First-principles data

| formula | space group | system | theory | result | measured |
|---|---|---|---|---|---|
| AgRb<sub>4</sub>Cl<sub>5</sub> | Immm | - | PET-OMat-S (machine-learned potential) | lowest optical phonon at the zone centre (negative if imaginary) -78.42 cm⁻¹ | - |
| cerussite (PbCO3) | Pnma | +2% biaxial strain in the (001) plane | PBE | mean electron mass 0.71 electron masses | - |
| Zr3Se4Te2 | P-3m1 | - | PBE+D3(BJ) | energy of formation -1.19 eV per atom | - |
| Rh | Fm-3m | - | optB88-vdW | bulk modulus 261 GPa | bulk modulus 264 GPa (fcc, ultrasound) |
| Al<sub>4</sub>Ni<sub>3</sub>Co | P4/mmm | 1.5 GPa | PBEsol | change in volume -0.826 % | - |
| CoTiSi | Pnma | - | PBE | volume 13.0 Å³ per atom | - |
| LiLaOS | P4/nmm | - | PBEsol | density 4.727 g/cm³; mean distance to the nearest neighbour 2.389 Å; lattice constant a 3.974 Å; lattice constant c 8.628 Å; mean distance from the La site to its 4 nearest neighbours 2.343 Å | - |
| TiAl<sub>2</sub>SrO<sub>6</sub> | I-42m | - | SevenNet-l3i5 (machine-learned potential) | lowest optical phonon at the zone centre (negative if imaginary) -266.2 cm⁻¹ | - |